compound  symmetry  system  theory  remark  result  measured
alpha-Mg2P2O7  P2_1/c, no. 14  -  MACE-MPA-0 (machine-learned potential)  -  heat of formation -2.7 eV per atom  -
C6N6Se3  P2_1, no. 4  at 2 gigapascals  GLLB-SC  -  conduction-band effective mass 1.99 m₀  -
CuSe  I4/m, no. 87  -  DFT-r2SCAN  -  DOS within ~0.2 eV of E_F 0.357 states/eV per atom  -
Li2Ba2AsBi  Amm2  -  PET-OMAD-S (machine-learned potential)  -  modulus of rigidity (Hill average) 23.06 GPa; E_VRH 55.57 GPa; max. Γ phonon freq. (computed cell) 371.4 cm^-1; energy per atom referenced to the P-6m2 atomic arrangement -1.229 meV atom⁻¹; Poisson's ratio ν_H in the Hill approximation 0.205; longitudinal sound speed in the polycrystalline material 3.393 km/s  -
C2H6Cl5SeTa  Cmc2_1, no. 36  at 2 gigapascals  HSE06+D3  -  largest H–ligand distance in the first coordination shell 1.086 Å; volumetric strain -13.92 %  -
Hf4CoNi3Ge4  I-42m  -  DFT-r2SCAN  -  mass per unit volume 11.25 g/cm³; mean NN distance 2.530 Å; a-axis lattice constant 5.360 Å; c 12.73 Å; average Hf-site bond length (9 nearest neighbors) 2.768 Å  -
CdBiO2F  P2_1/m, no. 11  -  rev-vdW-DF2  doubtful  hole effective mass (harmonic mean over directions) 1.367 m₀  -
TiNi5  P63/mmc  -  DFT-r2SCAN  -  mass per unit volume 8.253 g/cm³; mean NN distance 2.402 Å; a-axis lattice constant 4.586 Å; c 15.08 Å; min. NN distance for Ni 2.245 Å  -
Sc3CoPt2  P4/mmm, no. 123  -  SCAN  -  total magnetic moment per atom 0.2 μB per atom  -
MgLuNi2P2  P-3m1, no. 164  cell parameters taken from MgLaNi2P2  DFT-PBEsol  -  DOS within ~0.2 eV of E_F 0.596 states/eV per atom  -
LiNa2AgO2  I4/mmm  -  DFT-r2SCAN  doubtful  hole effective mass (harmonic mean over directions) 2.115 m₀  -
Sr2FeCuP2  P-6m2  -  DFT-PBEsol  not the ground state  total magnetic moment per atom 0.3 μB per atom  -
C3H6N8O6  P-1, no. 2  -  HSE06+D3(BJ)  without LO-TO splitting  maximum zone-center phonon frequency (no LO-TO splitting) 3647 cm^-1  -
V5Se2S2  C2/m, no. 12  (001) biaxial strain, ε_∥ = +3.6%, ε_⊥ = 0  TASK  -  DOS within ~0.2 eV of E_F 0.696 states/eV per atom  -
IrAl8  I4/mmm, no. 139  -  mBEEF  -  cell volume per atom 15 Å3/atom  -
cytosine monohydrate (C4H7N3O2)  -  -  rVV10  -  cell volume per atom 9 Å3/atom  volume = 8.76 Å³/atom (90 K, diffraction)